hafnium titanate (#26), (100) biaxial strain, ε = -0.75%
functional: r²SCAN
reciprocal of the direction-averaged inverse hole effective mass: 3.842 mₑ
strain-induced change in total energy: 0.353 meV per atom
mean biaxial stress (tension positive): -0.418 GPa

chromium gallium indium carbide (Cr$_{4}$GaInC$_{2}$) (#187)
functional: r²SCAN
remark: doubtful: it includes the strain energy of another functional's geometry
E$_{f}$: 0.1 eV per atom

germanium(II) sulfide (#160), (0001) biaxial strain, ε = -1.5%
functional: MACE-MPA-0 (machine-learned potential)
remark: doubtful: it relaxed to a cell whose proportions differ from the given one's by over 8%
mean atomic volume: 21 Å^3/atom
measured: unstrained GeS (Pnma): volume 20.48 Å³/atom (diffraction)

Al1 B1 N2 (#156), biaxially strained by +4.5% in the (0001) plane, cell otherwise fixed
functional: GW (G0W0 from LDA)
computed band-gap energy: 5.7 eV

gold aluminum oxide (AuAlO$_{2}$) (#123)
functional: PBE+D3(BJ)
average Fermi velocity: 2.158 10⁵ m/s

Mg4 S1 Se1 Te2 (#8)
functional: r2SCAN+D4
reciprocal of the direction-averaged inverse hole effective mass: 0.626 mₑ

cadmium iron oxide (CdFeO$_{2}$) (#123)
functional: SevenNet-l3i5 (machine-learned potential)
remark: without LO-TO splitting
highest phonon wavenumber at q = 0 (without LO–TO splitting): 483 cm^-1

magnesium monosulfide (#186)
functional: PBEsol
minimum optical phonon frequency ω$_{min}$ at the Γ point (imaginary modes negative): 33.88 cm^-1
mean high-frequency relative permittivity: 4.143
measured: MgS (rock salt, Fm-3m): electronic permittivity 5.1

Mo1 S3 Se1 Ti1 (#156), (0001) biaxial strain, ε = -0.75%
functional: GFN1-xTB (tight binding)
remark: doubtful: it relaxed to a cell whose proportions differ from the given one's by over 8%
mean atomic volume: 18 Å^3/atom

Mn2 Mo1 O7 Si1 (#8)
functional: PBEsol+U
magnetic moment per atom: 0.9 μ_B/atom

Hf1 O6 S2 Sn1 Zr2 (#42)
functional: SevenNet-0 (machine-learned potential)
remark: doubtful: it relaxed to a cell whose proportions differ from the given one's by over 8%
E$_{f}$: -2.5 eV per atom

C1 Hf3 N2 (#12), biaxially strained by -3% in the (001) plane, cell otherwise fixed
functional: r²SCAN
density of states within about 0.4 eV of the Fermi energy: 0.228 states/eV per atom
strain-induced change in total energy: 52.10 meV per atom
mean biaxial stress (tension positive): -25.30 GPa